{"compound": "Ag3 As1 Cs3 P1", "space_group": "R3m, #160", "method": "PET-OMat-S+D3(BJ) (machine-learned potential)", "volume [Å³ per atom]": 31.9}
{"compound": "Ag3 Au7", "space_group": "C2/m, #12", "method": "r²SCAN", "volume [Å³ per atom]": 17.5}
{"compound": "Nb1 Ta4 W1", "space_group": "P4/mmm, #123", "method": "r²SCAN+SOC", "volume [Å³ per atom]": 17.6}
{"compound": "ZrFeOs2B2", "space_group": "Cmmm", "method": "MACE-MPA-0 (machine-learned potential)", "volume [Å³ per atom]": 12.2}
{"compound": "CrB-type LaGa", "space_group": "Cmcm", "method": "GGA-PBEsol", "volume [Å³ per atom]": 26.5}
{"compound": "BaCaZn", "space_group": "P4/nmm", "method": "PET-OMAD-S (machine-learned potential)", "volume [Å³ per atom]": 34.1}
{"compound": "C1b NiMnSb", "method": "MACE-MPA-0 (machine-learned potential)", "volume [Å³ per atom]": 17.3, "observed": "volume 17.29 Å³/atom (diffraction)"}
{"compound": "As1 Fe1 K1", "space_group": "P4/nmm, #129", "method": "MACE-MPA-0 (machine-learned potential)", "volume [Å³ per atom]": 27.3}
{"compound": "As1 Bi2 La8 Sb3 Te2", "space_group": "P-1, #2", "method": "r²SCAN", "volume [Å³ per atom]": 34.7}
{"compound": "LiSc2NbN4", "space_group": "Fmm2", "method": "r²SCAN", "volume [Å³ per atom]": 10.9}
{"compound": "ordered Ta0.5Nb1.5Ga", "space_group": "Amm2, #38", "method": "N12", "volume [Å³ per atom]": 16.8}
{"compound": "Zr8Pt2InGa5", "space_group": "I4/mmm", "method": "GGA-PBEsol", "volume [Å³ per atom]": 18.4}
{"compound": "ordered InSe0.5S0.5", "space_group": "Pmn21, #31", "method": "r²SCAN+D4", "remark": "doubtful: it relaxed to a cell whose proportions differ from the given one's by over 8%", "volume [Å³ per atom]": 25.5}
{"compound": "Ag3 As1 S4", "space_group": "Pmn21, #31", "method": "r²SCAN", "volume [Å³ per atom]": 22.6, "observed": "volume 22.33 Å³/atom (diffraction)"}
{"compound": "Hf2 Ru1", "space_group": "P4/mmm, #123", "method": "PET-OMat-S (machine-learned potential)", "volume [Å³ per atom]": 18.7}
{"compound": "Cd4PdPtCu6", "space_group": "R-3m", "method": "PET-OMat-S (machine-learned potential)", "volume [Å³ per atom]": 15.6}
{"compound": "Ca1 Sn1 Sr1", "space_group": "F-43m, #216", "method": "r²SCAN", "volume [Å³ per atom]": 39.4, "observed": "Ca1 Sn1 Sr1 (Pnma): volume 35.12 Å³/atom (diffraction)"}
{"compound": "Co2 Fe6 Pt1", "space_group": "Immm, #71", "method": "EAM (force field)", "volume [Å³ per atom]": 11.5}
{"compound": "As1 Sc2", "space_group": "P4/nmm, #129", "method": "TPSS", "volume [Å³ per atom]": 19.8}
{"compound": "As4 B2 Ga1 In1", "space_group": "P1, #1", "method": "HSE", "volume [Å³ per atom]": 18.9}
{"compound": "Ag3 Ga4 Pd1 Sr2", "space_group": "P-4m2, #115", "method": "GGA-PBEsol", "volume [Å³ per atom]": 20.7}
{"compound": "Ga2 La1 Zn4", "space_group": "P2/m, #10", "method": "HSE", "volume [Å³ per atom]": 18.5}
{"compound": "TlBr", "space_group": "P63/mmc", "method": "PET-OMAD-S (machine-learned potential)", "volume [Å³ per atom]": 35.0, "observed": "TlBr (Pm-3m): volume 31.52 Å³/atom (diffraction)"}
{"compound": "Ge4 S5 Se7 Sn4", "space_group": "P1, #1", "method": "rev-vdW-DF2", "volume [Å³ per atom]": 26.5}